{"formula": "Ag1 In1 O8 Te2", "sg": "C2/m", "case": "(001) in-plane biaxial strain of +3%", "xc": "r²SCAN", "remark": "doubtful: it relaxed to a cell whose proportions differ from the given one's by over 8%; without LO-TO splitting", "highest zone-center phonon frequency [cm⁻¹]": 831}
{"formula": "As1 Ga2 Sb1", "sg": "P3m1", "case": "uniaxial strain ε = -1.2% along [112̄0]", "xc": "GGA-PBEsol", "remark": "without LO-TO splitting", "highest zone-center phonon frequency [cm⁻¹]": 254}
{"formula": "AuInPd", "sg": "R-3m", "xc": "r²SCAN", "remark": "without LO-TO splitting", "highest zone-center phonon frequency [cm⁻¹]": 172}
{"formula": "NiAs-type niobium monosulfide", "case": "under biaxial strain of +3% in the (101̄0) plane, other dimensions fixed", "xc": "GGA-PBEsol", "remark": "without LO-TO splitting", "highest zone-center phonon frequency [cm⁻¹]": 350}
{"formula": "h-BN", "sg": "P63/mmc", "case": "at 8 GPa", "xc": "rev-vdW-DF2", "remark": "without LO-TO splitting", "highest zone-center phonon frequency [cm⁻¹]": 1372, "measured": "BN (hexagonal, AA' stacking, P63/mmc) at ambient pressure: highest zone-centre phonon 1367 cm⁻¹ (infrared spectroscopy)"}
{"formula": "S2 Sc3", "sg": "R3̄m", "case": "under +4.5% shear between [112̄0] and [0001]", "xc": "PET-OMat-S (machine-learned potential)", "remark": "without LO-TO splitting", "highest zone-center phonon frequency [cm⁻¹]": 341}
{"formula": "B8 barium oxide", "xc": "r²SCAN", "remark": "without LO-TO splitting", "highest zone-center phonon frequency [cm⁻¹]": 432, "measured": "BaO (Fm-3m): highest zone-centre phonon 146 cm⁻¹ (infrared TO mode)"}
{"formula": "Cs1 S2 Tb1", "sg": "P6₃/mmc", "xc": "SevenNet-l3i5 (machine-learned potential)", "remark": "without LO-TO splitting", "highest zone-center phonon frequency [cm⁻¹]": 250}
{"formula": "Cs2 Ga1 Sc1 Te4", "sg": "C2", "xc": "r²SCAN", "remark": "without LO-TO splitting", "highest zone-center phonon frequency [cm⁻¹]": 275}
{"formula": "half-Heusler ScRhTe", "case": "(001) in-plane biaxial strain of +0.75%", "xc": "HSE", "remark": "without LO-TO splitting", "highest zone-center phonon frequency [cm⁻¹]": 230}
{"formula": "zinc-blende boron phosphide", "sg": "F4̄3m", "case": "uniaxial strain ε = -2.4% along [001]", "xc": "AM05", "remark": "without LO-TO splitting", "highest zone-center phonon frequency [cm⁻¹]": 825, "measured": "unstrained BP (zinc blende, F-43m): highest zone-centre phonon 794 cm⁻¹ (300 K, Raman scattering)"}
{"formula": "As1 I1 Se1", "sg": "P2₁/m", "xc": "HSE06+D3(BJ)", "remark": "without LO-TO splitting", "highest zone-center phonon frequency [cm⁻¹]": 262}
{"formula": "Au2 Ba1 Bi2", "sg": "P2₁/m", "xc": "r²SCAN", "remark": "without LO-TO splitting", "highest zone-center phonon frequency [cm⁻¹]": 120}
{"formula": "Ca2LuS3", "sg": "P-3m1", "xc": "GGA-PBEsol", "remark": "without LO-TO splitting", "highest zone-center phonon frequency [cm⁻¹]": 312}
{"formula": "Pb2 S2 Te3 Zn3", "sg": "R3m", "xc": "r²SCAN", "remark": "without LO-TO splitting", "highest zone-center phonon frequency [cm⁻¹]": 291}
{"formula": "Br4 Fr1 Rb3", "sg": "Cmmm", "xc": "GGA-PBEsol", "remark": "without LO-TO splitting", "highest zone-center phonon frequency [cm⁻¹]": 92}
{"formula": "Co4 Ni1 Pt1", "sg": "P6/mmm", "case": "under 12 GPa", "xc": "r²SCAN", "remark": "without LO-TO splitting", "highest zone-center phonon frequency [cm⁻¹]": 316}
{"formula": "Bi1 Li1 O2", "sg": "C2/c", "xc": "GGA-PBEsol", "remark": "without LO-TO splitting", "highest zone-center phonon frequency [cm⁻¹]": 554}
{"formula": "Bi1 Br6 Cs1 Sr1", "sg": "P312", "xc": "PET-OMat-S+D3(BJ) (machine-learned potential)", "remark": "without LO-TO splitting", "highest zone-center phonon frequency [cm⁻¹]": 158}
{"formula": "Al1 Cu1 Sn1 Te4", "sg": "I4̄", "xc": "r²SCAN", "remark": "without LO-TO splitting", "highest zone-center phonon frequency [cm⁻¹]": 300}
{"formula": "As1 Ca1 Cs1", "sg": "P4/nmm", "xc": "r²SCAN", "remark": "without LO-TO splitting", "highest zone-center phonon frequency [cm⁻¹]": 219}
{"formula": "Cd2HgZnSe4", "sg": "Cm", "case": "+0.8% biaxial strain in the (001) plane", "xc": "GGA-PBEsol", "remark": "without LO-TO splitting", "highest zone-center phonon frequency [cm⁻¹]": 205}
{"formula": "Ir1 K1 S2", "sg": "R3m", "case": "uniaxial strain ε = +1.5% along [0001]", "xc": "PET-OMAD-S+D3(BJ) (machine-learned potential)", "remark": "without LO-TO splitting", "highest zone-center phonon frequency [cm⁻¹]": 354}
{"formula": "Ge1 Pb1 Si6", "sg": "Cm", "xc": "HSE", "remark": "without LO-TO splitting", "highest zone-center phonon frequency [cm⁻¹]": 485}
{"formula": "BaPbBO3Br", "sg": "P3", "case": "+2.4% biaxial strain in the (0001) plane", "xc": "r²SCAN", "remark": "without LO-TO splitting", "highest zone-center phonon frequency [cm⁻¹]": 1194}
{"formula": "As1 P1 Ru4 Si2 Sr2", "sg": "Amm2", "case": "uniaxial strain ε = -2% along [010]", "xc": "MACE-MPA-0 (machine-learned potential)", "remark": "without LO-TO splitting", "highest zone-center phonon frequency [cm⁻¹]": 363}
{"formula": "Ga1 In2 N4 Sc1", "sg": "Cm", "case": "(100) in-plane biaxial strain of +2%", "xc": "GGA-PBEsol", "remark": "without LO-TO splitting", "highest zone-center phonon frequency [cm⁻¹]": 574}
{"formula": "Br2 I2 Pt1", "sg": "P2/m", "xc": "rVV10", "remark": "without LO-TO splitting", "highest zone-center phonon frequency [cm⁻¹]": 186}
{"formula": "ferroelectric LiNbO3", "sg": "R3c", "case": "-0.5% biaxial strain in the (11-20) plane", "xc": "r²SCAN", "remark": "without LO-TO splitting", "highest zone-center phonon frequency [cm⁻¹]": 892, "measured": "unstrained LiNbO3 (R-3): highest zone-centre phonon 738 cm⁻¹ (powder, Raman scattering)"}
{"formula": "Ga3AlP3Sb", "sg": "R3m", "case": "on the lattice of Ga3AlAs3Sb", "xc": "r²SCAN", "remark": "without LO-TO splitting", "highest zone-center phonon frequency [cm⁻¹]": 363}
{"formula": "Ir2 Nb1 Ru1", "sg": "P4/mmm", "xc": "PET-MAD-S 1.6 (machine-learned potential)", "remark": "without LO-TO splitting", "highest zone-center phonon frequency [cm⁻¹]": 194}
{"formula": "In2 Se1 Te1", "sg": "P4mm", "xc": "MACE-MPA-0 (machine-learned potential)", "remark": "without LO-TO splitting", "highest zone-center phonon frequency [cm⁻¹]": 111}